Simulation summary

Zn3AsON3 [Cm] was studied in AFQMC on the volume (with the RPA's size correction), where its volume by AFQMC equals 11.69 Å³ per atom, its correction by AFQMC to the volume equals 0.8 % and its bulk modulus by AFQMC equals 151 GPa.
Within AFQMC on the volume (with the RPA's size correction and r2SCAN's curve), YAlO3 perovskite is found to have a volume by AFQMC of 10.20 Å³ per atom and a bulk modulus by AFQMC of 208 GPa. In experiments on YAlO3 (Pnma), the bulk modulus is 192 GPa (GdFeO3-type perovskite, isothermal, from high-pressure compression). In experiments on YAlO3 (P63/mmc), the volume is 12.34 Å³/atom (diffraction).
Within AFQMC on the volume (with the RPA's size correction), orthorhombic LiAlW2N4 [No. 58] is found to have a volume by AFQMC of 9.02 Å³ per atom, a correction by AFQMC to the volume of -0.4 % and a bulk modulus by AFQMC of 273 GPa.
Within AFQMC on the volume (with the RPA's size correction), RbRaAs [F-43m] is found to have a volume by AFQMC of 43.42 Å³ per atom, a correction by AFQMC to the volume of -1.8 % and a bulk modulus by AFQMC of 21 GPa.
orthorhombic YScAl2O6 [No. 26] was studied in AFQMC on the volume (with the RPA's size correction), where its volume by AFQMC equals 9.78 Å³ per atom, its correction by AFQMC to the volume equals 0.2 % and its bulk modulus by AFQMC equals 220 GPa.
Within AFQMC on the volume (with the RPA's size correction and r2SCAN's curve), tetragonal YThAu2InSn [No. 115] is found to have a volume by AFQMC of 25.62 Å³ per atom and a bulk modulus by AFQMC of 102 GPa.
Within AFQMC on the volume (with the RPA's size correction), tetragonal AgThNTe [No. 129] is found to have a volume by AFQMC of 21.85 Å³ per atom, a correction by AFQMC to the volume of -1.5 % and a bulk modulus by AFQMC of 79 GPa.
Within AFQMC on the volume (with the RPA's size correction), trigonal SrZn2N2 [No. 164] is found to have a volume by AFQMC of 13.52 Å³ per atom, a correction by AFQMC to the volume of 0.8 % and a bulk modulus by AFQMC of 116 GPa.
Within AFQMC on the volume (with the RPA's size correction), rhombohedral Ag2BiIO6 [No. 148] is found to have a volume by AFQMC of 13.47 Å³ per atom, a correction by AFQMC to the volume of 0.5 % and a bulk modulus by AFQMC of 128 GPa.
hexagonal WMo2N6 [No. 189] was studied in AFQMC on the volume (with the RPA's size correction), where its volume by AFQMC equals 9.49 Å³ per atom, its correction by AFQMC to the volume equals 0.2 % and its bulk modulus by AFQMC equals 284 GPa.
rhombohedral CuZr2N3 [No. 166] was studied in AFQMC on the volume (with the RPA's size correction), where its volume by AFQMC equals 13.17 Å³ per atom, its correction by AFQMC to the volume equals -0.4 % and its bulk modulus by AFQMC equals 198 GPa.
Within AFQMC on the volume (with the RPA's size correction and r2SCAN's curve), KTl2ScF6 [Fm-3m] is found to have a volume by AFQMC of 18.23 Å³ per atom and a bulk modulus by AFQMC of 44 GPa.